Relaxed structures from a DFT study of InGaZnO4 (R3m) with Nb on 6.25% of the In sites (7.7×10²⁰ cm⁻³); crystal with Ga and Zn in separate layers, periodic array of neutral dopants, at the undoped r2SCAN lattice

They can include metastable forms, forms that only their symmetry keeps from distorting, and reference structures, such as a clean host or a free molecule. Many lattices were held, and may come from another functional.

A doped cell at another concentration (Ga4In3NbZn4O16, net moment 1.4 μB), relaxed in r2SCAN on the undoped crystal's lattice:
{"group": "R3m", "cell": {"a": 6.621, "c": 25.765}, "sites": [["Ga", "3a", 0, 0, 0.5679], ["Ga", "9b", 0.0012, 0.5006, 0.5692], ["In", "9b", 0.0009, 0.5005, 0.7851], ["Nb", "3a", 0, 0, 0.7832], ["O", "3a", 0, 0, 0.0777], ["O", "3a", 0, 0, 0.4914], ["O", "3a", 0, 0, 0.6439], ["O", "3a", 0, 0, 0.9056], ["O", "9b", 0.0021, 0.5011, 0.9003], ["O", "9b", 0.016, 0.508, 0.4918], ["O", "9b", 0.1682, 0.3363, 0.9794], ["O", "9b", 0.1723, 0.3446, 0.4109], ["Zn", "3a", 0, 0, 0.0002], ["Zn", "9b", 0.1677, 0.3353, 0.3339]]}

A doped cell at another concentration (4 Ga, 3 In, 1 Nb, 16 O and 4 Zn atoms, net moment 1.6 μB), relaxed in r2SCAN on the undoped crystal's lattice:
28
Lattice="-3.3106 5.7342 0 6.6213 0 0 0 -3.8228 -8.5883" pbc="T T T"
O 3.311 -1.918 -8.053
O -1.645 0.968 -8.054
O 1.646 0.967 -8.053
O 0 -1.906 -8.037
Ga 0 -1.903 -6.062
Ga 3.311 -1.885 -6.085
O 1.655 -0.948 -6.095
O 4.966 -0.948 -6.094
Ga -1.671 0.955 -6.087
Ga 1.671 0.955 -6.087
O 3.311 1.92 -6.09
O 0 1.92 -5.88
O 1.683 0.947 -4.114
O 4.939 0.947 -4.115
O 3.311 3.832 -4.101
O 0 3.865 -4.114
Nb 0 1.92 -3.268
In 1.656 -0.947 -3.021
In 4.967 -0.948 -3.023
In 3.31 1.921 -3.026
O 3.312 0.009 -1.985
O 0 0.104 -2.04
O -1.571 2.827 -2.041
O 1.571 2.827 -2.04
Zn 0 0.029 -0.054
Zn -1.635 2.86 -0.052
Zn 1.636 2.86 -0.052
Zn 3.311 0.007 -0.049

A doped cell (16 Ga, 15 In, 1 Nb, 64 O and 16 Zn atoms, net moment 0.9 μB), relaxed in r2SCAN on the undoped crystal's lattice:
112
Lattice="-6.6213 3.8228 8.5883 6.6213 3.8228 8.5883 0 7.6456 -8.5883" pbc="T T T"
O -0.011 7.634 -6.044
O 0.01 3.826 -4.111
O -1.755 6.747 -4.08
O 1.658 6.68 -4.111
O -3.311 9.442 -4.08
O -0.018 9.547 -4.094
O 3.311 9.552 -4.109
In 0.018 7.642 -3.054
O -0.024 5.748 -1.994
O -1.742 8.551 -2
O 1.647 8.6 -1.985
Zn 1.651 2.865 -0.002
Zn -3.311 5.739 0.003
Zn 0.001 5.734 -0.013
Zn 3.311 5.739 -0.002
Zn -4.962 8.599 0.003
Zn -1.659 8.599 0.003
Zn 1.658 8.602 -0.02
O -1.658 4.774 0.542
O 0.003 7.65 0.542
O -4.971 10.513 0.542
O -1.65 10.513 0.542
O 1.647 10.508 0.54
O 4.974 10.508 0.54
O -0.01 1.906 0.564
O 1.654 4.779 0.552
O -3.311 7.646 0.554
O 3.311 7.657 0.564
O 3.311 11.468 2.441
Ga -0.008 1.907 2.529
O -1.671 2.864 2.544
O 1.648 2.863 2.518
Ga -1.658 4.78 2.52
Ga 1.654 4.78 2.524
O -3.311 5.736 2.496
O -0.004 5.737 2.501
O 3.311 5.743 2.518
Ga -3.311 7.646 2.53
Ga -0.003 7.647 2.52
Ga 3.311 7.655 2.529
O -4.965 8.601 2.496
O -1.657 8.601 2.496
O 1.651 8.617 2.544
O 4.971 8.617 2.544
Ga -4.966 10.509 2.52
Ga -1.655 10.509 2.52
Ga 1.664 10.518 2.506
Ga 4.957 10.518 2.506
O -3.311 11.463 2.501
O 0.011 11.457 2.544
O -4.958 4.786 4.477
O -1.663 4.786 4.477
O 1.651 4.781 4.479
O 4.97 4.781 4.479
O -3.311 7.646 4.482
O -0.01 7.649 4.477
O 3.311 7.666 4.495
O -1.658 10.502 4.477
O 1.755 10.57 4.508
O 0.018 13.369 4.495
In -1.65 2.885 5.534
In 1.659 2.869 5.549
In -0.002 5.735 5.549
In 3.311 5.73 5.549
In 1.643 8.588 5.534
In 4.978 8.588 5.534
In -3.311 11.466 5.549
In -0.018 11.464 5.534
In -3.311 5.74 5.561
In -4.961 8.598 5.561
In -1.66 8.598 5.561
Nb 3.311 11.468 5.595
O -3.311 3.795 6.594
O -0.006 3.817 6.603
O 3.311 3.823 6.609
O -4.971 6.687 6.617
O -1.651 6.687 6.617
O 1.658 6.698 6.603
O 4.963 6.698 6.603
O -3.311 9.562 6.617
O 0.024 9.571 6.594
O 3.311 9.657 6.588
O -1.647 12.422 6.603
O 1.742 12.374 6.588
Zn -3.311 3.824 8.576
Zn 0.002 3.825 8.569
Zn 3.311 3.823 8.577
Zn -1.651 6.688 8.586
Zn 1.655 6.687 8.569
Zn 4.967 6.687 8.569
Zn -0.001 9.556 8.576
Zn -1.658 12.425 8.569
O -3.311 5.733 9.141
O 3.311 5.744 9.128
O -1.654 8.602 9.141
O 1.658 8.597 9.131
O -0.003 11.473 9.131
O 0.01 5.729 9.152
Ga -3.311 5.732 11.113
Ga 0.008 5.73 11.117
Ga 3.311 5.724 11.095
O -1.648 6.686 11.106
O 1.671 6.686 11.133
Ga -1.654 8.602 11.113
Ga 1.658 8.603 11.108
O 0.004 9.56 11.089
Ga 0.003 11.47 11.108
In -1.659 6.692 14.137
In 1.65 6.707 14.122
In 0.002 9.558 14.137
O 0.006 7.639 15.192
Zn -0.002 7.648 17.157

A doped cell (16 Ga, 15 In, 1 Nb, 64 O and 16 Zn atoms, net moment 1 μB), relaxed in r2SCAN on the undoped crystal's lattice:
112
Lattice="-6.6213 3.8228 8.5883 6.6213 3.8228 8.5883 0 7.6456 -8.5883" pbc="T T T"
O -0.003 7.636 -6.079
O -0.009 3.82 -4.111
O -1.676 6.653 -4.107
O 1.648 6.701 -4.111
O -0.033 9.533 -4.095
O 3.311 9.536 -4.116
O -3.311 9.602 -4.083
In 0.005 7.644 -3.016
O -1.82 8.537 -2.077
O -0.006 5.746 -1.979
O 1.644 8.615 -1.972
Zn -1.683 8.589 -0.074
Zn -0.002 5.738 0
Zn 1.662 8.604 -0.004
Zn 4.959 8.604 -0.004
O -1.679 4.782 0.524
O -3.311 7.647 0.549
O -0.019 7.67 0.521
O -4.978 10.491 0.526
O -1.643 10.491 0.526
O -0.001 1.906 0.558
O 1.656 4.774 0.551
O 3.311 7.639 0.552
O 1.705 10.539 0.574
O 4.916 10.539 0.574
Ga -0.003 1.908 2.528
O -1.656 2.878 2.502
O 1.648 2.861 2.532
Ga -1.661 4.791 2.515
Ga 1.65 4.778 2.517
O -3.311 5.74 2.513
O -0.008 5.742 2.469
O 3.311 5.732 2.524
Ga -3.311 7.647 2.52
Ga -0.01 7.649 2.514
Ga 3.311 7.64 2.527
O -4.964 8.6 2.518
O -1.657 8.6 2.518
O 1.651 8.598 2.492
O 4.97 8.598 2.492
Ga -4.965 10.503 2.515
Ga -1.656 10.503 2.515
Ga 1.643 10.501 2.504
Ga 4.978 10.501 2.504
O -3.311 11.456 2.473
O 0.003 11.458 2.509
O 3.311 11.481 2.814
O -4.972 4.784 4.476
O -1.649 4.784 4.476
O 1.636 4.784 4.47
O 4.985 4.784 4.47
O 0.009 7.643 4.477
O -3.311 7.65 4.476
O 3.311 7.662 4.489
O -1.648 10.524 4.477
O 1.676 10.475 4.481
O 0.033 13.356 4.493
Nb 3.311 11.455 5.274
In 1.65 2.862 5.517
In -3.311 5.745 5.542
In 3.311 5.728 5.517
In -4.966 8.604 5.536
In -1.655 8.604 5.536
In -1.653 2.895 5.577
In -0.002 5.735 5.56
In 1.647 8.573 5.589
In 4.975 8.573 5.589
In -3.311 11.466 5.56
In -0.005 11.467 5.573
O 3.311 9.7 6.518
O 1.82 12.36 6.511
O -3.311 3.843 6.621
O 0.013 3.811 6.617
O 3.311 3.817 6.562
O -4.97 6.696 6.606
O -1.651 6.696 6.606
O 1.673 6.674 6.624
O 4.949 6.674 6.624
O -3.311 9.559 6.603
O 0.006 9.569 6.61
O -1.644 12.438 6.617
Zn 3.311 3.833 8.496
Zn 3.311 9.585 8.519
Zn 1.683 12.412 8.514
Zn -3.311 3.825 8.593
Zn 0.011 3.821 8.584
Zn 6.611 3.821 8.584
Zn -4.967 6.688 8.571
Zn -1.654 6.688 8.571
Zn 1.66 6.681 8.593
Zn 4.962 6.681 8.593
Zn -3.311 9.548 8.569
Zn 0.002 9.561 8.589
O -3.311 5.742 9.145
O 0.001 5.729 9.147
O -1.656 8.597 9.139
O 1.679 8.605 9.112
O 0.019 11.493 9.109
O 3.311 5.684 9.176
Ga -3.311 5.729 11.108
Ga 0.003 5.73 11.117
Ga 3.311 5.764 11.116
O -1.648 6.684 11.12
O 1.656 6.701 11.091
Ga -1.65 8.601 11.106
Ga 1.661 8.614 11.103
O 0.008 9.565 11.057
Ga 0.009 11.472 11.102
In -1.65 6.684 14.105
In 0.002 9.558 14.148
In 1.653 6.718 14.165
O -0.013 7.633 15.206
